Computed values

At the GLLB-SC level, AlGa3N4 (space group No. 6) shows a harmonic average of the effective mass of holes over crystal directions of 0.522 m0.

According to PBE, CuAu-I ordered As2GaIn has a wavenumber of the lowest-lying optical phonon at the Brillouin zone centre (negative if imaginary) of 59.57 cm-1.

According to PBEsol, Al2Co9Ni (space group No. 164) (at 2.5 gigapascals) has a lattice parameter along the a axis of 3.918 Å, a c-axis lattice parameter of 9.626 Å, a mass density of 8.347 g/cm3 and a mean NN distance of 2.375 Å.

At the PBEsol level, tetramanganese nitride (Mn4N) (space group No. 221) (under biaxial strain of -2.4% in the (111) plane) shows an average volume per atom of 10 Å³ per atom. Experiment gives unstrained Mn4N (Pm-3m) a volume of 11.57 Å³/atom (diffraction).

At the r2SCAN+rVV10 level, MgGe2TiO5 (space group P3m1) (on the lattice of MgGe2HfO5) shows a calculated bandgap of 0.2 eV.

According to PBE, La2NiZn10 (space group No. 139) has a magnetic moment per atom of 0.0 Bohr magnetons per atom.

At the MACE-MPA-0 (machine-learned potential) level, Li2NbO6Ta (space group No. 148) shows a modulus of rigidity (Hill average) of 95.42 GPa, a VRH-averaged elastic modulus E of 233.7 GPa, a C11 of 266.2 GPa, a C12 of 56.08 GPa, a C13 of 94.56 GPa and a C33 of 250.2 GPa.

According to PET-MAD-S 1.6 (machine-learned potential), As4InSc2Y (space group No. 139) has a modulus of rigidity (Hill average) of 39.77 GPa, a VRH-averaged elastic modulus E of 101.6 GPa, a C11 of 166.4 GPa, a C12 of 33.58 GPa, a C13 of 36.08 GPa and a C33 of 142.4 GPa.